At the r2SCAN+rVV10, against HSE06's band edges level, a silver-for-magnesium substitution in MgBeSn2As4 [I-4] shows a defect's acceptor level, above the valence-band top of 0.40 eV and a defect's deepest level, from the nearer band edge of 0.40 eV. At the DFT (r2SCAN) level, Gd7MnSc8O16 [R-3m] shows a shear modulus of 52 GPa and a Young's modulus of 136 GPa. According to DFT (r2SCAN), Ga4SnS7 [Pc] has a density of 3.66 g/cm³, an energy above competing phases of -12 meV/atom and a cohesive energy of 3.70 eV/atom. Experimentally, it has a density of 3.757 g/cm³ (monoclinic, calculated from X-ray cell). At the r2SCAN+rVV10 level, La16TiCu15Sb32 [I-42m] shows a net moment of 0.00 μB/atom. According to DFT (r2SCAN), Ga3SiCN3 [P3m1] has a density of 5.47 g/cm³, an energy above competing phases of 75 meV/atom and a cohesive energy of 4.97 eV/atom. According to r2SCAN+rVV10, a (301)-oriented orthorhombic GeSe surface has a surface energy of 0.34 J/m2. At the HSE06, as a correction to r2SCAN+rVV10 level, a (0001)-oriented Ga4GeC4 surface [P6_3mc] shows an ionisation energy by HSE06 of 3.53 eV and an electron affinity by HSE06 of 2.01 eV. According to band alignment in G0W0 (on r2SCAN's bands), a (110)-oriented ZnBeO2 surface [I-42d] has an electron affinity by G0W0 at the most stable face of 2.74 eV. At the r2SCAN+rVV10 level, Hf2RuOs [Fm-3m] shows a density of 16.01 g/cm³, an energy above competing phases of -4 meV/atom, a cohesive energy of 7.99 eV/atom and a states at Fermi level of 0.15 per eV per atom. According to DFT (r2SCAN), Mn2FeGeN [P4/mmm] has a net moment of 0.54 μB/atom. At the DFT (r2SCAN) level, IrAs3 [Im-3] shows a theoretical band gap of 0.39 eV. At the DFT (r2SCAN) level, the (111) surface of TaMnPt6 [P4/mmm] shows a surface energy of 2.21 J/m2. At the hybrid DFT (HSE06) level, HP3-SiS2 shows a volume of 22.6 Å³/atom. As measured, SiS2 (I-42d) has a volume of 21.34 Å³/atom (diffraction). At the DFT (r2SCAN) level, a (210)-oriented cubic perovskite BaMoO3 surface shows a work function of 2.37 eV. According to DFT (r2SCAN), delafossite AgScO2 has an energy of formation of -2.50 eV/atom. According to r2SCANh, Ag8Cu8Hg7MnGe8S32 [I-4] has a volume of 21.3 Å³/atom. According to r2SCAN+rVV10, MnGeTe3 [R-3] has an elongation of the equilibrium shape of 1, a flatness of the equilibrium shape of 2.58, a share of the equilibrium shape on its main form of face of 48 %, a mean surface energy of the equilibrium shape of 0.325 J/m², a formation energy of a 5 nm particle of -0.182 eV per atom and a sphericity of the equilibrium shape of 0.81. At the DFT (r2SCAN) level, MgZrO3 [R3c] shows a change of the gap with temperature near 300 K at a fixed lattice, with r2SCAN's phonons of -0.802 meV/K. At the DFT (r2SCAN) level, a (141)-oriented La2Zn2O5 surface [Pnma] shows a surface energy of 1.08 J/m2. At the an estimate of Ce³⁺'s light (r2SCAN+U ΔSCF and a learned potential's force constants, scaled to measurement) level, LaSi3N5 [P2_12_12_1] shows an estimated energy of Ce³⁺'s 5d-4f emission of 3.07 eV. According to DFT (r2SCAN), the (01-12) surface of BaPb(BO3)2 [R-3] has a surface energy of 0.65 J/m2. At the hybrid DFT (HSE06) level, NiAs-type BaO shows a theoretical least direct gap of 3.84 eV, a density of 6.23 g/cm³ and an energy above competing phases of 23 meV/atom. As measured, BaO (NaCl type, Fm-3m) has a smallest direct gap of 3.98 eV (single crystal, 2 K, direct gap at X point). As measured, BaO (halite, Fm-3m) has a density of 6.09 g/cm³ (calculated from molar volume). At the DFT (r2SCAN) level, Pd32B [Pm-3m] (non-spin-polarized) shows a density of 11.67 g/cm³, a cohesive energy of 4.19 eV/atom and a states at Fermi level of 1.942 per eV per atom. According to r2SCAN+rVV10, ordered In0.5Al0.5N [P3m1] has a net moment of 0.00 μB/atom.